When Ba4Cu3Ge20 in Pm-3n is calculated with LDA, the volume is 21.5 Å³ per atom. When it is measured, the volume is 22.53 Å³/atom (diffraction).
When LaCoGe3 in I4mm, #107 is calculated with RPBE, the volume is 19.4 Å³ per atom. Experimentally, it has a volume of 18.67 Å³/atom (diffraction).
When Heusler Co2MnSi is calculated with PBE0, the lattice constant a is 5.594 Å. In experiments on Co2MnSi (Fm-3m), a = 5.645 Å (Heusler).
We ran LDA on BaY2CuO5 (Y211) in Pnma, #62 and found that its electronic permittivity is 8.13.